DFT results

Within r²SCAN+rVV10, Cd9Te7Se2 (#115) is found to have an average volume per atom of 33 Å3/atom.

Within DFT (r2SCAN), BaSrSiO4 (#143) is found to have an average volume per atom of 16 Å3/atom.

Within r²SCAN+rVV10, SnGe2S3 (#11) is found to have an average volume per atom of 22 Å3/atom.

Within DFT (r2SCAN), NiAgAl (#99) is found to have an average volume per atom of 14 Å3/atom.

MgRuB2 (#62) was studied in DFT (r2SCAN), where its average volume per atom equals 11 Å3/atom.

ZrMo3N6 (#193) was studied in DFT (PBEsol), where its average volume per atom equals 10 Å3/atom.

Within r²SCAN+rVV10, MgGa2I8 (#12) is found to have an average volume per atom of 39 Å3/atom.

Within DFT (r2SCAN), LaSF (lanthanum fluoride sulfide) (#194) is found to have an average volume per atom of 24 Å3/atom. In the lab, LaSF (P4/nmm) shows a volume of 18.96 Å³/atom (diffraction).